First-principles data

[LDA] trigonal Hf2ZrTiSe8 (hafnium zirconium titanium selenide) [P-3m1]: density of states within about 0.4 eV of the Fermi energy = 0.245 states/eV per atom
[PBEsol+D3(BJ)] InGaSe2 [P-3m1], sheet, 1 layer (remark: doubtful: it includes the strain energy of another functional's geometry): enthalpy of formation = -0.36 eV atom⁻¹
[LDA] monoclinic Cs4BiNbBr4Cl8 [C2/m] (remark: doubtful: it includes the strain energy of another functional's geometry): enthalpy of formation = -1.67 eV atom⁻¹
[LDA] trigonal Bi3Te2Se [P3m1], neutral selenium-on-tellurium antisite defect (site 4 of 4), 36-atom supercell, elemental reference states (remark: doubtful: it includes the strain energy of another functional's geometry): ΔE_f = -0.28 eV
[WC] wurtzite AlN [P63mc], neutral H interstitial, 48-atom cell, Al-rich (remark: doubtful: it includes the strain energy of another functional's geometry): ΔE_f = 2.71 eV
[PBE] LuZrSb [I4/mmm]: enthalpy of formation = -0.73 eV atom⁻¹
[MACE-MPA-0 (machine-learned potential)] LiGaGe [P63mc], (11-20) surface, 6.3 Å film: γ_surf = 0.58 J/m2
[PBEsol] Ti2WSi6 [C2/m], (001) surface, 9.1 Å film: γ_surf = 2.04 J/m2
[HSE06@PBE] GaP (gallium phosphide), (110) slab, 9.7 Å thick layer: VBM depth below vacuum = 5.76 eV; vs experiment: ionisation energy = 6.01 eV ((110) face)
[r2SCAN] NbCrC [P4/nmm], (100) surface, 4.6 Å film (remark: doubtful): vacuum work function = 3.93 eV
[HSE06@PBE] trigonal InAl2P2As [P3m1], (11-20) slab, 8.0 Å thick layer: calculated direct band gap = 2.140 eV
[PBE] NiSi2 [Fm-3m], (110) surface, 5.7 Å film: vacuum work function = 4.86 eV; vs experiment: NiSi2 (Fm-3m): work function = 5.03 eV
[RPBE] orthorhombic ordered Hf0.25Zr0.75O2 [Amm2], neutral oxygen vacancy (site 5 of 6), supercell of 24 atoms: calculated width of the largest electronic gap close to E_F = 2.805 eV, calculated HOMO-LUMO gap = 1.043 eV
[PET-MAD-S 1.6 (machine-learned potential)] YAlSc4In2N8 [C2/m]: aggregate shear-wave velocity V_S = 4.634 km s⁻¹, Debye characteristic temperature from elastic data = 673.3 K
[HSE06@PBE] ordered Ga0.5Al0.5N, (11-20) thin film, roughly 8 angstroms thick: calculated band gap E_g = 3.28 eV
[PBEsol] hexagonal Sr3CrN3 (strontium chromium nitride) [P63/m], (0001) slab, 5.3 Å thick layer (remark: doubtful: it includes the strain energy of another functional's geometry): γ_surf = 0.67 J/m2
[SCAN] Sc3InN4 [C2/m]: calculated width of the largest electronic gap close to E_F = 1.069 eV, calculated HOMO-LUMO gap = 1.069 eV
[revPBE] rutile SnO2 [P42/mnm], (001) surface, 8.0 Å film: E_vac − E_CBM = 5.52 eV; vs experiment: SnO2 (P42/mnm): electron affinity = 4.8 eV
[PBE] BeAlGaO4 [P21/m]: mean bond length at the Ga site for 4-fold coordination = 1.855 angstrom, mean bond length at the Al site for 4-fold coordination = 1.784 angstrom
[MACE-MPA-0+D3(BJ) (machine-learned potential)] rhombohedral Sb2Se3 [R-3m], sheet, 1 layer: energy of cleavage = 0.36 J/m2
[LDA] hexagonal GaSe (gallium selenide) [P-6m2], substitutional silicon on the gallium site (site 2 of 2), 1 in every 16 substituted: calculated width of the largest electronic gap close to E_F = 0.440 eV, calculated HOMO-LUMO gap = 0.000 eV; vs experiment: undoped GaSe (epsilon (2H) layered polytype, P-6m2): band gap = 1.95 eV (optical absorption)
[PET-OMat-S+D3(BJ) (machine-learned potential)] trigonal TiSn2S6 (titanium tin sulfide) [P-3m1], neutral sulfur-on-tin antisite defect, 36-atom supercell, elemental reference states (remark: doubtful: the cells may differ in a second way, such as a distortion that only some of them made, so their differences needn't come from the stated change): ΔE_f = 2.61 eV
[LDA] VSe2 [P-3m1], sheet, 3 layers (remark: not the ground state): magnetic moment = 0.00 Bohr magnetons per atom
[HSE06@PBE] beta-Ga2O3 [C2/m]: calculated band gap E_g = 4.04 eV; vs experiment: band gap = 4.9 eV (bulk)